DFT (r2SCAN) gives TaNiS2 in P6_3mc (spin polarisation off) an E_f of -0.92 eV per atom.
DFT-PBE predicts that Pr2MgGe2 in P4/mbm has an E_f of -0.75 eV per atom.
DFT (r2SCAN) gives AlGaPdGd6 in Immm an E_f of -0.39 eV per atom.
DFT (r2SCAN) predicts that Al2Pt2K in I4/mmm has an E_f of -0.69 eV per atom.
Measurements on WNa3N3 (Cc) find a formation enthalpy of -358.7 kJ/mol, or -0.5311 eV/atom (high-temperature calorimetry). DFT (r2SCAN) gives WNa3N3 in Pc an E_f of -0.59 eV per atom.
r2SCAN+U predicts that Fe4O5 in Cmcm has an E_f of -1.54 eV per atom.
r2SCAN+rVV10 gives AlTlTe2 in P2_1/c an E_f of -0.51 eV per atom.
DFT-PBE predicts that CrGe2O6 in P4_2/mnm has an E_f of -1.66 eV per atom.
DFT (r2SCAN) gives Yb2BO3F in Amm2 an E_f of -3.15 eV per atom.
r2SCAN+U gives MnNi2Cu2F10 in P2_1/c an E_f of -2.24 eV per atom.
DFT (r2SCAN) predicts that CsNb3O6 in P-62m has an E_f of -2.58 eV per atom.
DFT (r2SCAN) gives Mn2SeS in P4mm an E_f of -0.96 eV per atom.
DFT (r2SCAN) predicts that AcSiO2N in C2 has an E_f of -2.73 eV per atom.
r2SCAN+rVV10 predicts that Cs3As (caesium arsenide) in P6_3cm has an E_f of -0.47 eV per atom.
DFT-PBE predicts that LaNaCs2F6 in Fm-3m has an E_f of -3.28 eV per atom.
In the lab, Mn2B (I4/mcm) shows a formation enthalpy of -91.6 kJ/mol (tetragonal, 298 K). DFT (r2SCAN) gives CuAl2-type dimanganese boride an E_f of -0.27 eV per atom.